Computed values

With DFT-r2SCAN, we obtain for Sr3Au2O4 [P-421c] a volume of 18.9 Å3/atom.

With r²SCAN+rVV10, we obtain for β-FeSe [P4/nmm] a volume of 21.0 Å3/atom. When it is measured, the volume is 19.65 Å³/atom (293 K, diffraction).

Calculations on Ba3LaTiV3O12 [#166] with DFT-r2SCAN yield a volume of 12.3 Å3/atom.

With DFT-r2SCAN, we obtain for Co2HfO6 [#162] a volume of 9.8 Å3/atom.

Calculations on Mg3W5Ag2 [#51] with DFT-r2SCAN yield a volume of 16.9 Å3/atom.

With DFT-r2SCAN, we obtain for Y3AlN4 [#36] a volume of 13.6 Å3/atom.

Calculations on MnGeS3 [#2] with r²SCAN+rVV10 yield a volume of 21.0 Å3/atom.

With DFT-r2SCAN, we obtain for TaIr12In3B2 [#224] a volume of 14.5 Å3/atom.

Calculations on TbZrVO6 [#14] with DFT-r2SCAN yield a volume of 12.2 Å3/atom.

Calculations on CuMgNiCoSe4 [#187] with r²SCAN+rVV10 yield a volume of 17.8 Å3/atom.

With r²SCAN+rVV10, we obtain for CuHg3AlO5 [#2] a volume of 14.3 Å3/atom.

Calculations on W4Ge3 [#11] with DFT-r2SCAN yield a volume of 18.8 Å3/atom.

With r²SCAN+rVV10, we obtain for Hf3Te5 [#12] a volume of 28.8 Å3/atom.

With DFT-r2SCAN, we obtain for Fe18Al20Ge [#10] a volume of 13.2 Å3/atom.

Calculations on Sc4FeBe [P2/m] with DFT-r2SCAN yield a volume of 19.7 Å3/atom.

With DFT-r2SCAN, we obtain for SrCa2BiN3 [#121] a volume of 18.9 Å3/atom.